Task: estimate the PBE+D3 result for eulytite (Bi4Si3O12).
Answer: lattice constant a 10.320 Å
Measurements on Bi4Si3O12 (I-43d) find a = 10.278 Å (diffraction).

Q: What does PBE+D3 give for Cu3Au-type Pd3Pb?
A: The lattice constant a is 4.052 Å.
In the lab, it shows a = 4.022 Å (ordered Cu3Au type).

Task: estimate the RPBE result for AlSb.
Answer: electronic permittivity 11.9
When it is measured, the electronic permittivity is 10.2 (cubic).

Q: What does AM05 give for BiMn2O5 (Pbam, No. 55)?
A: The lattice constant a is 7.460 Å, the lattice constant b is 8.537 Å and the lattice constant c is 5.692 Å.
As measured, it has a = 7.54, b = 8.534, c = 5.766 Å (diffraction, on the paper's own axes).

Task: estimate the PBE+D3 result for rock-salt AgCl (Fm-3m).
Answer: elastic constant C33 71.6 GPa, elastic constant C44 4.6 GPa and elastic constant C66 4.6 GPa
When it is measured, the C44 is 6.892 GPa (single crystal, 20 K, ultrasonic).

Q: What does DFT (LDA) give for MgCu2-type ZrV2?
A: The lattice constant a is 7.179 Å.
Experiment gives it a = 7.419 Å (diffraction).

Task: estimate the DFT (PBEsol) result for Li2ZnSnSe4 (Pc).
Answer: lattice constant a 6.682 Å, lattice constant b 7.020 Å, lattice constant c 10.666 Å and cell angle β 128.73 degrees
As measured, it has a = 6.685, b = 7.03 Å (single crystal, 296 K, single-crystal X-ray diffraction, on the paper's own axes).

Task: estimate the PBE0 result for chalcopyrite CuFeS2 (remark: in its own antiferromagnetic order).
Answer: net moment 0.00 μB/atom